Computed values

Formula; Symmetry; Functional; Result; measured
C4H11GaN2S2; P21/c; r2SCAN+rVV10; E_form -0.3 eV/atom; -
La8RhAl2; Immm; r²SCAN; "reflectance at 450 nm 60 %; reflectance at 550 nm 62 %; reflectance at 633 nm 65 %; reflectance at 650 nm 65 %"; -
SSeSn; Pmn21; r2SCAN + SOC; band gap Eg including spin-orbit coupling (r2SCAN) 0.96 eV; SSeSn (alloy, P-3m1): band gap 1.59 eV (nanostructure, diffuse reflectance)
BaPd2In2Ga; P4/mmm; r²SCAN; "shortest Pd–Ga bond length 2.39 angstrom; shortest Pd–In bond length 2.86 angstrom; shortest Ba–Ga bond length 3.19 angstrom"; -
Li4FeSbPo2O12; P1; r²SCAN; calculated band gap including spin-orbit coupling 0.66 eV; -
In5Rh2Zn; P42/m; r²SCAN; mean atomic volume 21 Å³ per atom; -
CrCsLiO4; P21/c; r²SCAN; "distance to the convex hull 0.0 meV atom⁻¹; cohesive energy 4.61 eV/atom; density ρ 3.47 g/cc"; -
adamite-type HO5PZn2; -; r²SCAN; "n-type DOS effective mass 0.43 mₑ; Nc at 300 K 7e+18 cm^-3; energy of the next conduction band above the lowest one 2.03 eV; effective hole mass 2.5 mₑ; hole DOS mass mdh 4.4 mₑ; effective density of states in the valence band at 300 K 2.3e+20 cm^-3"; -
CsTlMnBr4; P21/m; r2SCAN+U+rVV10; "occupied Mn 3d band centre relative to the VBM -2.95 eV; n(Br 4p) per atom summed over filled states 5.6; occupied Br 4p band centre relative to the VBM -1.64 eV"; -
Ni3Rh2; I4/mmm; r²SCAN; "Ni 3d contribution to N(EF) in states per eV per Ni atom 0.82; Rh 4d contribution to N(EF) in states per eV per Rh atom 0.85"; -
HO2Yb; Pnma; HSE06; calculated direct band gap 5.20 eV; -
BaCaGa3; Cmcm; r²SCAN; density of states at the Fermi level 0.67 per eV per atom; -